Calculated properties

compound	symmetry	functional	result	experimental value
KInSn2	I-42d, no. 122	HSE06 hybrid DFT	calculated direct band gap 0.80 eV	-
CsGaSe3	P21/c	HSE06 hybrid DFT	calculated direct band gap 2.80 eV	optical gap 2.17 eV (at an unstated temperature, by diffuse reflectance, on a powder)
MgPdO2(OH)2	Pm, no. 6	HSE06+D3	calculated direct band gap 3.27 eV; density 5.05 g/cc; formation energy ΔE_cp relative to the most competing phases 28 meV/atom	-
spinel Ge3N4	-	HSE06 hybrid DFT	calculated direct band gap 3.49 eV	-
LiSrScF6	P21/c, no. 14	r2SCAN meta-GGA	calculated direct band gap 7.85 eV	-
WO3	P31c, no. 159	HSE06 hybrid DFT	calculated direct band gap 3.77 eV	WO3 (P21/c): smallest direct gap 3.5 eV (direct optical gap, photoelectrochemical)
NaAg2PO4	I-42m, no. 121	HSE06 hybrid DFT	calculated direct band gap 3.09 eV; density 5.09 g/cc; formation energy ΔE_cp relative to the most competing phases 26 meV/atom	-
CaEu2Cl2F4	I4/mmm, no. 139	r2SCAN meta-GGA	calculated direct band gap 1.34 eV	-
AgFeCl6	P2/m, no. 10	r2SCAN+U	calculated direct band gap 0.67 eV	-
Na2MnH2O	R3m	HSE06 hybrid DFT	calculated direct band gap 3.68 eV	-
GdSI	Pmmn	r2SCAN+D3	calculated direct band gap 2.83 eV	-
TlSbO2	C2/c, no. 15	HSE06+D3	calculated direct band gap 2.83 eV; density 7.66 g/cc; formation energy ΔE_cp relative to the most competing phases 22 meV/atom	-
NaLiSO4	Cc	HSE06 hybrid DFT	calculated direct band gap 7.24 eV; density 2.37 g/cc; formation energy ΔE_cp relative to the most competing phases 16 meV/atom	NaLiSO4 (hexagonal, P31c): density 2.54 g/cm³
KAlS2	Pna21, no. 33	HSEsol	calculated direct band gap 4.77 eV; density 2.17 g/cc; formation energy ΔE_cp relative to the most competing phases 66 meV/atom	-
K2VF6	C2/m, no. 12	r2SCAN+U	calculated direct band gap 1.33 eV	-
Na2MnSnSe4	I-4, no. 82	HSE06 hybrid DFT	calculated direct band gap 2.34 eV	-